monoclinic vaterite (CaCO3) (C2/c): theory against experiment

Volume. Calculations give 12.51 Å³/atom with r²SCAN. Experiment gives 12.03 Å³/atom (diffraction).